| formula | symmetry | system | functional | remark | result | expt. |
|---|---|---|---|---|---|---|
| In$_{3}$PSb$_{2}$ | #119 | - | DFT (PBE) | - | lattice constant a 4.535 Å; lattice constant c 19.20 Å; density 5.203 g/cm³; mean distance to the nearest neighbour 2.748 Å | - |
| Zn$_{4}$CdTe$_{5}$ | #119 | (001) biaxial strain, ε$_{∥}$ = +1.5%, ε$_{⊥}$ = 0 | MACE-MPA-0 (machine-learned potential) | - | energy relative to the unstrained cell 3.901 meV/atom; mean in-plane stress, positive in tension 1.288 GPa | - |
| MoSe$_{2}$ | - | freestanding sheet, -0.5% in-plane biaxial strain | revPBE | - | ionization potential 5.33 eV | - |
| CdMg3O4 | P3m1 | +1.8% shear strain between [0001] and [11-20] | HSE06@PBE | - | calculated smallest direct gap 2.570 eV | - |
| ZnPbSe$_{2}$ | #156 | at a pressure of 4 GPa | DFT (PBE) | - | lattice constant a 4.003 Å; lattice constant c 8.051 Å; density 6.398 g/cm³; mean distance to the nearest neighbour 2.541 Å; shortest distance from Zn to its first shell of neighbours 2.421 Å; longest distance from Zn to its first shell of neighbours 2.510 Å | - |
| alpha-V$_{2}$O$_{5}$ | - | - | DFT-LDA | doubtful: it relaxed to a cell whose proportions differ from the given one's by over 8% | bulk modulus 112 GPa | bulk modulus 50 GPa |
| MgNiFe4O8 | R3m | -0.8% biaxial strain in the (0001) plane | LAK | not the ground state | largest spin moment on one atom 4.179 μB | - |
| Ni$_{2}$YB$_{2}$C | #139 | (110) biaxial strain, ε$_{∥}$ = +3%, ε$_{⊥}$ = 0 | DFT (PBE) | - | calculated band gap 0.00 eV | unstrained Ni2YB2C (I4/mmm): band gap 0 eV (a metal, no gap) |
| CoMn$_{2}$P | #82 | - | DFT (PBE) | - | largest spin moment on one atom 2.920 μB | - |
| NiRuGeSi | #6 | under biaxial strain of -3% in the (001) plane | MACE-MPA-0 (machine-learned potential) | - | energy relative to the unstrained cell 21.12 meV/atom; mean in-plane stress, positive in tension -8.517 GPa | - |
| AlInSb2 | Ima2 | - | DFT-LDA | - | density 5.221 g/cm³; mean distance to the nearest neighbour 2.675 Å; lattice constant a 8.850 Å; lattice constant b 8.848 Å; lattice constant c 12.52 Å | - |
| BiInO3 | R-3 | - | revPBE | - | volume 15.7 Å³ per atom | BiInO3 (Pna21): volume 13.99 Å³/atom (diffraction) |